Simulation summary

According to AM05, Cu<sub>4</sub>Zn<sub>5</sub> (I4/mmm) has a volume of 12.3 Å³ per atom.
At the SevenNet-l3i5 (machine-learned potential) level, Ge<sub>4</sub>Pd<sub>2</sub>Pt (R-3m) shows a volume of 17.9 Å³ per atom.
According to r2SCAN, Sr<sub>2</sub>SnO<sub>4</sub> (distrontium stannate) (Cmce) has a volume of 14.9 Å³ per atom.
At the PBEsol level, CoIn<sub>3</sub>Mg (Pm-3m) shows a volume of 23.4 Å³ per atom.
According to PBEsol, Hf<sub>3</sub>NTi (Amm2) (remark: doubtful: it relaxed to a cell whose proportions differ from the given one's by over 8%) has a volume of 17.2 Å³ per atom.
At the r2SCAN level, AlAuNb (P6<sub>3</sub>/mmc) shows a volume of 16.7 Å³ per atom.
According to GAM, InV<sub>8</sub> (C2/m) has a volume of 14.5 Å³ per atom.
At the PBEsol level, CoLaPdSb<sub>2</sub> (P4/nmm) shows a volume of 20.4 Å³ per atom.
According to MACE-MPA-0 (machine-learned potential), Cu<sub>4</sub>HfTe<sub>6</sub>Zr (Cm) has a volume of 25.6 Å³ per atom.
At the PBEsol level, NiSb<sub>2</sub>Tb (P4/nmm) shows a volume of 21.3 Å³ per atom.
At the r2SCAN level, In2GaAsSb2 (I-4m2) shows a volume of 30.8 Å³ per atom.
According to LDA, Al<sub>9</sub>NiPt<sub>3</sub>Ti<sub>2</sub> (R3) has a volume of 16.1 Å³ per atom.
According to r2SCAN+D3(BJ), 1T-palladium diselenide has a volume of 19.7 Å³ per atom. Experiment gives PdSe2 (Pbca) a volume of 21.20 Å³/atom (diffraction).
At the r2SCAN level, CaRu<sub>4</sub>Sn<sub>6</sub> (I-42m) shows a volume of 21.2 Å³ per atom.
At the PET-OMAD-S (machine-learned potential) level, C15 TaV2 (Fd-3m) shows a volume of 14.6 Å³ per atom. Measurements on TaV2 (Fd-3m) find a volume of 15.29 Å³/atom (diffraction).
At the PBEsol level, Ba<sub>2</sub>H<sub>3</sub>N<sub>3</sub>Sr<sub>4</sub> (C2/m) shows a volume of 19.8 Å³ per atom.
According to HSE06, ordered Ba<sub>0.5</sub>Sr<sub>0.5</sub>O (P4/mmm) has a volume of 19.3 Å³ per atom.
According to r2SCAN, Cl<sub>6</sub>LaRb<sub>3</sub> (C2/m) has a volume of 37.3 Å³ per atom.
At the LDA level, ordered HgSe<sub>0.5</sub>S<sub>0.5</sub> (Cm) shows a volume of 26.4 Å³ per atom.
According to PBEsol, Al<sub>4</sub>Cu<sub>2</sub>NbW<sub>2</sub> (C2/m) has a volume of 14.5 Å³ per atom.
At the r2SCAN level, Al<sub>2</sub>Ni (C2/m) shows a volume of 13.2 Å³ per atom.
According to PBEsol, IrKSe<sub>2</sub> (R-3m) has a volume of 22.4 Å³ per atom.
At the PBEsol level, Pb6S2TeSe3 (C2) shows a volume of 28.2 Å³ per atom.
At the rev-vdW-DF2 level, HfZr4PtS12 (C2/m) shows a volume of 21.9 Å³ per atom.
According to EAM (force field), Al<sub>4</sub>Co<sub>10</sub>NiPt (Imm2) has a volume of 12.4 Å³ per atom.
At the r2SCAN level, MgS<sub>3</sub>Zn<sub>2</sub> (Imm2) shows a volume of 20.5 Å³ per atom.
At the SevenNet-l3i5 (machine-learned potential) level, Ba<sub>3</sub>Ge<sub>2</sub>Pt<sub>8</sub>Sb<sub>6</sub>Sr (Fmm2) shows a volume of 24.0 Å³ per atom.
According to PBEsol, CaGe<sub>2</sub>O<sub>7</sub>Zr (C2) has a volume of 13.5 Å³ per atom.
According to PBEsol, NbW3Mo8 (Cmmm) has a volume of 15.6 Å³ per atom.
At the PBEsol level, InNiO<sub>3</sub> (R3c) (remark: doubtful) shows a volume of 10.4 Å³ per atom.
According to PET-OMat-S (machine-learned potential), BaMo<sub>2</sub>O<sub>6</sub> (P-31m) has a volume of 16.0 Å³ per atom.
At the HSE06 level, BaFe<sub>2</sub>Ga<sub>5</sub> (C2/m) (remark: doubtful) shows a volume of 19.9 Å³ per atom.